When a neutral Se-on-Te antisite in a sheet of Ga2TeSe (36-atom cell) is calculated with DFT (PBE) (remark: doubtful), the IP is 5.71 eV. We ran r2SCAN meta-GGA on PbSnSTe (11-20) (R3m, #160) (8.8 Å film) and found that its IP is 4.73 eV. We ran DFT (PBEsol) on HgZnSeTe (11-20) (P3m1, #156) (4.3 Å film) and found that its IP is 5.64 eV. We ran r2SCAN meta-GGA on an isolated sheet of Cr2AsPS8 and found that its IP is 6.23 eV. When an isolated sheet of As2Se3 is calculated with r2SCAN meta-GGA, the IP is 5.37 eV. In the lab, WS2 (R3m) shows an ionisation energy of 5.74 eV (film, 1 layer). When an isolated sheet of 3R-WS2 (R3m, #160) (4 layers) is calculated with r²SCAN+rVV10 (remark: doubtful), the IP is 5.25 eV. We ran DFT (PBE) on RbKBrI (110) (P4/mmm, #123) (10.6 Å film) and found that its IP is 5.74 eV. When a sheet of 1T-HfS2 (P-3m1) (1 layer) is calculated with LAK, the IP is 6.86 eV. We ran DFT (PBEsol) on an isolated sheet of HfRe2S3Se3 (remark: doubtful) and found that its IP is 5.17 eV. We ran PBE+D3(BJ) on an isolated sheet of SnSSe (P2/m, #10) (1 layer) and found that its IP is 6.13 eV. When a (100) thin film of MgSiO3 (about 10 Å thick (on the ordered crystal's own axes), with Sn for the outermost Si) is calculated with revTPSS, the IP is 6.35 eV. When an isolated sheet of CdI2-type MgI2 (1 layer) is calculated with DFT-LDA, the IP is 6.72 eV. When neutral Cr_{Si} in a sheet of CrSiTe3 (30-atom cell) is calculated with r2SCAN meta-GGA (remark: doubtful), the IP is 5.33 eV. We ran HSE06@PBE on PtPdSe4 (010) (P2_1/c, #14) (5.9 Å film) and found that its IP is 5.80 eV. We ran DFT-LDA on an isolated sheet of 2H-WTe2 (1 layer) and found that its IP is 4.94 eV. We ran r2SCAN meta-GGA on tetragonal ZrO2 (100) (9.0 Å film) and found that its IP is 5.34 eV.